Zr2Pt2Te3Se5 (Pm, #6), -0.8% uniaxial deformation along [010]
functional: rev-vdW-DF2
volume: 25.0 Å³/atom

Mg2CdI6 (C2/m, #12)
functional: r2SCAN+rVV10
remark: doubtful
hole mass (harmonic mean over directions): 0.767 m_e

Fe5Pt4Pd (Pmmm, #47), pressure: 12 GPa
functional: PBEsol+SOC
density of states within about 0.2 eV of the Fermi level: 0.666 states/eV per atom
largest spin moment on one atom: 2.790 μB
largest orbital moment on one atom, in size: 0.062 μB

PdCoNiSi6 (Imm2, #44)
functional: r2SCAN
density: 5.306 g/cm³
mean distance to the nearest neighbour: 2.327 Å
lattice constant a: 3.830 Å
lattice constant b: 5.577 Å
lattice constant c: 11.50 Å
mean distance from the Pd site to its 8 nearest neighbours: 2.461 Å

SrMoS4 (I41/amd, #141), +4.5% equibiaxial strain in (001)
functional: r2SCAN
volume: 31.3 Å³/atom

Ruddlesden-Popper strontium orthostannate (I4/mmm, #139)
functional: r2SCANh
calculated smallest direct gap: 4.822 eV
experimental value: Sr2SnO4 (Cmce): optical gap = 4.6 eV (roughly, at an unstated temperature, by optical absorption)

Co2Si3 (P-3m1)
functional: GAM
calculated band gap: 0.00 eV

TaPd (R-3m, #166)
functional: SCAN
calculated band gap: 0.00 eV

CdSiO3 (R-3), on the lattice of ZnSiO3
functional: PET-OMat-S (machine-learned potential)
elastic constant C44: 67.12 GPa
Poisson's ratio (Hill average): 0.368
longitudinal speed of sound in a polycrystal: 7.944 km/s
transverse speed of sound in a polycrystal: 3.627 km/s
elastic Debye temperature: 577.8 K

HfZrMo4O16 (C2)
functional: GW (G0W0 from r2SCAN)
calculated band gap: 4.59 eV

IrNi3 (C2/m, #12)
functional: PBEsol
volume: 11.4 Å³/atom

YBrClI (P-1, #2)
functional: PBEsol
electron effective mass: 1.32 m_e

PuIn3 (P4/mmm, #123), +0.8% equibiaxial strain in (001)
functional: PBEsol
remark: not the ground state
lattice constant a: 4.610 Å
lattice constant c: 4.555 Å
density: 10.09 g/cm³
mean distance to the nearest neighbour: 3.240 Å
shortest distance from In to its first shell of neighbours: 3.240 Å
longest distance from In to its first shell of neighbours: 3.260 Å
experimental value: unstrained PuIn3 (partially ordered AuCu3 type, Pm-3m): density = 9.9 g/cm³ (X-ray)

SnPtS4 (P-3m1, #164)
functional: rev-vdW-DF2
formation energy: -0.49 eV/atom

HfCo8 (I4/mmm, #139), spins antiparallel between neighbouring (001) planes
functional: r2SCAN
remark: doubtful: it includes the strain energy of another functional's geometry
energy relative to the ferromagnetic start: 408.6 meV per Co atom

Hg5ZnS4TeSe (Pm, #6), pressure: 2 GPa
functional: r2SCAN
longest distance from Se to its first shell of neighbours: 2.668 Å
change in volume: -3.320 %